First-principles data

According to r2SCAN meta-GGA, Br$_{2}$CsH (I4/mcm) has a bulk modulus B of 11 GPa. According to GGA-PBEsol, CsK$_{2}$O$_{2}$Rh (I4/mmm) (biaxial ε$_{∥}$ = +1%, (001) plane) has a mean atomic volume of 23.3 Å³/atom. At the GGA-PBEsol level, EuCu4Sn2 (I4/mcm) shows a total magnetic moment per atom of 0.99 μB per atom. According to optPBE-vdW, BaHfSe$_{3}$ (P6$_{3}$/mmc) has a mean atomic volume of 28.9 Å³/atom. At the r2SCAN meta-GGA level, MnNiZr$_{8}$ (C2/m) (uniaxial strain ∥ [010]: -1.5%) shows a unit cell dimension a of 11.40 Å, a cell parameter along the b axis of 3.218 Å, a c-axis length of 11.07 Å, a theoretical density of 6.898 g/cm3, an average nearest-neighbor distance ⟨d$_{NN}$⟩ of 2.750 Å and a minimum first-shell distance around Mn of 2.672 Å. At the rVV10 level, BrCa$_{2}$CrO$_{3}$ (P4/nmm) (remark: not the ground state) shows a unit cell dimension a of 3.873 Å, a c-axis length of 14.61 Å, a theoretical density of 3.939 g/cm3 and an average nearest-neighbor distance ⟨d$_{NN}$⟩ of 2.201 Å. According to TM, Zr4Ti3Al5V4 (I4mm) (on the lattice of Zr4Ti3Mn5V4) has a DOS within ~0.4 eV of E$_{F}$ of 1.107 states/eV per atom. According to HSE06 hybrid DFT, Co$_{2}$FeNi$_{4}$Pd$_{4}$Pt (P1) has a total magnetic moment per atom of 1.11 μB per atom. According to GGA-PBEsol, BrCl$_{3}$CuFe (P1) has a mean atomic volume of 25.8 Å³/atom. At the rev-vdW-DF2 level, TiSe5 (Cmcm) shows a reflectance (589 nm) of 43.23 %, a RI at 589 nm of 2.541, an optical constant k at λ = 589 nm of 2.316, a RI at 193 nm of 1.133, an optical constant k at λ = 193 nm of 1.293 and a lowest zone-center optical phonon frequency (negative if imaginary) of 24.70 1/cm. According to GGA-PBEsol, LiNaTa2O6 (Amm2) has a lowest zone-center optical phonon frequency (negative if imaginary) of -180.2 1/cm, a direction-averaged optical dielectric constant of 4.884 and a long-wavelength index of refraction (isotropic average) of 2.210. At the DFT-LDA level, RhTi$_{2}$ (I4/mmm) (uniaxial strain ∥ [001]: -3%) shows a DOS within ~0.2 eV of E$_{F}$ of 0.549 states/eV per atom and a Fermi-surface average of v$_{F}$ of 3.742 10⁵ m/s. According to optB88-vdW, Ni4AgGa (Cmmm) (remark: doubtful: it includes the strain energy of another functional's geometry) has a formation energy of -0.01 eV per atom. At the r2SCAN+rVV10 level, Br$_{6}$CrNa$_{3}$ (P-31c) (constrained to the Na$_{3}$CrCl$_{6}$ lattice) shows a total magnetic moment per atom of 0.30 μB per atom. At the GLLB-SC level, ilmenite-type CaO$_{3}$Sn (biaxial ε$_{∥}$ = -3%, (0001) plane) shows an electron band mass of 0.46 m_0. At the PET-MAD-S 1.6 (machine-learned potential) level, Sr3Ag2Zn2As4 (P-3m1) (remark: without LO-TO splitting) shows a highest-frequency Γ mode without LO–TO splitting of 204 1/cm. According to r2SCAN meta-GGA, LaLuO$_{8}$V$_{2}$ (I-4m2) (-2.4% equibiaxial strain in (100), other strain components zero) has an E(ε) − E(0) of 20.41 meV per atom and a direction-averaged in-plane stress σ$_{ip}$ (positive for tension) of -9.678 GPa. In experiments on SiO2 (P3121), the transverse speed of sound is 4.09 km/s (295 K, Voigt-Reuss-Hill average of measured elastic constants). In experiments on SiO2 (amorphous, fused quartz), the shear modulus is 31 GPa (293 K), the Young's modulus is 73 GPa and the longitudinal speed of sound is 5968 m/s, or 5.968 km/s. In experiments on SiO2 (amorphous, vitreous), the Poisson's ratio is 0.17 (298 K). At the GGA-PBEsol level, seifertite (SiO2) (Pbcn) shows a Voigt–Reuss–Hill shear modulus of 220.4 GPa, a Young's modulus (Voigt–Reuss–Hill average) of 534.3 GPa, a ν$_{H}$ of 0.212, a longitudinal acoustic velocity (polycrystalline average) of 11.82 km/s and a polycrystalline shear wave velocity of 7.147 km/s. According to HSE06 hybrid DFT, Zr3W2 (I4/mmm) (remark: doubtful: the k-mesh, or the interpolation on it, may be too coarse) has a DOS within ~0.2 eV of E$_{F}$ of 0.904 states/eV per atom. According to r2SCAN meta-GGA, Cd2Zn3S3Se2 (R3m) has a hole effective mass (harmonic mean over directions) of 0.385 m_0. At the r2SCAN meta-GGA level, CV$_{3}$ (Pnma) shows a formation energy of -0.40 eV per atom. At the HSE06 hybrid DFT level, post-aragonite CCaO$_{3}$ (at a pressure of 4 GPa) shows a computed smallest direct gap of 6.441 eV. According to r2SCAN meta-GGA, Al$_{4}$AsP$_{3}$S$_{8}$Se$_{8}$ (C2) has a ⟨d$_{NN}$⟩ (Al site, 4-fold coordination) of 2.338 Å. Measurements on C10H10FeN4O10 (P-1) at ambient pressure find a volume of 10.39 Å³/atom (298 K, diffraction). At the r2SCAN+rVV10 level, C$_{10}$H$_{10}$FeN$_{4}$O$_{10}$ (P-1) (at a pressure of 4.5 GPa) shows a mean atomic volume of 8.2 Å³/atom. According to GGA-PBEsol, Ag$_{2}$HfO$_{6}$W (R3) has a formation energy of -1.91 eV per atom. At the HSE06 hybrid DFT level, ordered Ba$_{0.5}$Sr$_{0.5}$NiRh$_{2}$In$_{4}$ (P2/m) shows a formation energy of -0.45 eV per atom. According to PET-OMat-S (machine-learned potential), TaNbNiAl (F-43m) (on the lattice of TaMoNiAl) has a longitudinal acoustic velocity (polycrystalline average) of 4.767 km/s, a polycrystalline shear wave velocity of 1.730 km/s and an elastic Debye temperature θ$_{D}$ of 237.7 K. At the r2SCAN meta-GGA level, Fe$_{6}$GePt (P4/mmm) shows a DOS within ~0.2 eV of E$_{F}$ of 0.554 states/eV per atom, a spin polarisation near the Fermi level of -50.66 % and a largest local spin magnetic moment μ$_{spin}$ of 2.855 Bohr magnetons. According to AM05, Al$_{5}$Pd$_{3}$Ru$_{3}$Sn (Cmm2) (remark: doubtful: it includes the strain energy of another functional's geometry) has a formation energy of -0.72 eV per atom. At the HSE06 hybrid DFT level, Ba3SrW2O6F8 (P1) shows a computed band-gap energy of 5.29 eV. At the r2SCAN meta-GGA level, Fe$_{13}$Ge$_{3}$ (Pm-3m) (uniaxial strain ∥ [111]: +3%) shows a total magnetic moment per atom of 1.97 μB per atom. At the rVV10 level, C$_{4}$H$_{8}$N$_{12}$Se$_{6}$ (P2$_{1}$/c) shows a mean atomic volume of 14.3 Å³/atom.